Computed values

TM predicts that Ti3S3Se2Te (Cm) has an electronic DOS in a window of about ±0.4 eV centered on the Fermi energy of 0.358 states/eV per atom.

r2SCAN+rVV10 gives AuPd (Pmma, no. 51) (same cell size and shape as AuAg) an electronic DOS in a window of about ±0.4 eV centered on the Fermi energy of 0.824 states/eV per atom.

DFT-r2SCAN predicts that Ca4Zn3CdSi4 (Imm2, no. 44) has an electronic DOS in a window of about ±0.4 eV centered on the Fermi energy of 0.232 states/eV per atom and a highest zone-center phonon frequency of the computed cell of 345.2 cm⁻¹.

DFT (LDA) gives FeO (Cmcm) an electronic DOS in a window of about ±0.4 eV centered on the Fermi energy of 0.718 states/eV per atom and a maximum spin magnetic moment on a single atom of 3.471 Bohr magnetons. Measurements on FeO (Fm-3m) find an ordered moment of 4.03 μB (for Fe, for the composition Fe₀.₉₉O, at 8 K, by neutron diffraction, on a powder).

DFT-PBEsol predicts that Hf3ZrV4Sn4 (Amm2, no. 38) has an electronic DOS in a window of about ±0.4 eV centered on the Fermi energy of 0.686 states/eV per atom and a highest zone-center phonon frequency of the computed cell of 281.0 cm⁻¹.

r2SCAN+rVV10 gives Ta2NiAl3 (P63/mmc) an electronic DOS in a window of about ±0.4 eV centered on the Fermi energy of 0.410 states/eV per atom.

rVV10 predicts that BeCu2GeTe4 (I-42m) has an electronic DOS in a window of about ±0.4 eV centered on the Fermi energy of 0.252 states/eV per atom.

PBEsol+SOC gives MgFePt2 (P4/mmm, no. 123) an electronic DOS in a window of about ±0.4 eV centered on the Fermi energy of 0.597 states/eV per atom, a maximum spin magnetic moment on a single atom of 3.020 Bohr magnetons and a largest absolute orbital contribution to an atom's magnetic moment of 0.048 Bohr magnetons.